DFT results

Crystal; Space group; Case; experiment; Method; Remark; Result
Nb3Se2S4; P1; -; -; PBE+D3(BJ); -; cell volume per atom 19.4 Å³/atom
Hf4CN; Cmmm; -; -; GGA-PBEsol; doubtful: it includes the strain energy of another functional's geometry; ΔH_f -1.11 eV/atom
fluorite-type PtAl2 (110); -; slab thickness = 12.5 Å; -; r²SCAN; -; workfunction 4.61 eV
Na3K2F5; R-3m; neutral vacancy on the fluorine sublattice (site 2 of 3), 30-atom supercell; -; GGA-PBE; -; "calculated largest gap near E_F 4.892 eV; calculated E_gap (HOMO-LUMO) 0.000 eV"
Mg4SiGe; P4/mmm; -; -; HSE03; -; calculated E_g (direct) 0.369 eV
Cd4Zn2S3Se3; P3m1; neutral Cd vacancy (site 3 of 4), 36-atom cell; -; GGA-PBE; doubtful; "total spin magnetic moment of the cell 0.497 μB; maximum local spin moment 0.102 μB"
WMoO6; Pmc21; sheet, 2 layers; -; GGA-PBE; -; m_e* 0.51 m0
FeCoPt2 (110); Pmmm; slab thickness = 6.6 Å; -; GGA-PBE; doubtful: the reference from which the result counts may be unsound; γ_surf 0.86 J/m2
SiGe5C2; P-42m; -; -; PET-OMat-S (machine-learned potential); -; "Voigt–Reuss–Hill shear modulus 58.89 GPa; polycrystalline Young's modulus (Hill) 147.1 GPa; ΔH_mix relative to Si3Ge5 (P-43m) and Ge5C3 (P-43m) 105.6 meV atom⁻¹; ν (Hill average) 0.249; Vickers hardness predicted by an empirical model 8.892 GPa; speed of sound (longitudinal, polycrystalline) 5.911 km/s"
zinc-blende ZnSe; -; -; volume 22.55 Å³/atom (diffraction); PET-OMat-S (machine-learned potential); -; cell volume per atom 23.6 Å³/atom
HfSnGe2O8; I-4m2; -; -; GGA-PBEsol; -; cell volume per atom 11.5 Å³/atom
K2Al2ZrO6; R-3m; -; -; MACE-MPA-0 (machine-learned potential); doubtful: the cell is unstable against strain in DFT; "elastic tensor component C11 181.9 GPa; elastic tensor component C12 71.44 GPa; elastic tensor component C13 15.28 GPa; elastic tensor component C33 62.42 GPa; elastic tensor component C44 -14.92 GPa"